{"compound": "MgSn3 intermetallic", "space_group": "Pm-3m", "method": "PBE", "atomic volume [Å³ per atom]": 26.2}
{"compound": "lithium nickel oxide (LiNiO2)", "space_group": "C2/c", "method": "r2SCAN", "atomic volume [Å³ per atom]": 8.3}
{"compound": "indium vanadium telluride (In2VTe4)", "space_group": "P-3m1", "method": "r2SCAN+rVV10", "atomic volume [Å³ per atom]": 33.0}
{"compound": "lithium aluminum silicide (Li14Al2Si3)", "space_group": "R-3m", "method": "PBE", "atomic volume [Å³ per atom]": 15.3}
{"compound": "BaCd(CO3)2", "space_group": "P63/m", "method": "r2SCAN", "atomic volume [Å³ per atom]": 13.9}
{"compound": "cryolite-type Na3NiF6", "method": "r2SCAN+U", "atomic volume [Å³ per atom]": 11.9, "experimental value": "volume = 12.11 Å³/atom (diffraction)"}
{"compound": "nickel zirconium sulfide (Ni3Zr4S8)", "space_group": "P3m1", "method": "r2SCAN", "atomic volume [Å³ per atom]": 18.1}
{"compound": "barium manganese oxide (BaMnO3)", "space_group": "Pm-3m", "method": "r2SCAN", "atomic volume [Å³ per atom]": 11.8, "experimental value": "BaMnO3 (P63/mmc): volume = 13.54 Å³/atom (diffraction)"}
{"compound": "CoGeAsO6", "space_group": "P42nm", "system": "no spin", "method": "PBE", "atomic volume [Å³ per atom]": 9.4}
{"compound": "aluminum vanadium molybdenum oxide (Al2V3Mo7O18)", "space_group": "P1", "method": "r2SCAN+U", "atomic volume [Å³ per atom]": 10.9}
{"compound": "iron antimonide (FeSb3)", "space_group": "Im-3", "method": "r2SCAN", "atomic volume [Å³ per atom]": 24.3}
{"compound": "NiSeS", "space_group": "P213", "method": "r2SCAN", "atomic volume [Å³ per atom]": 16.8}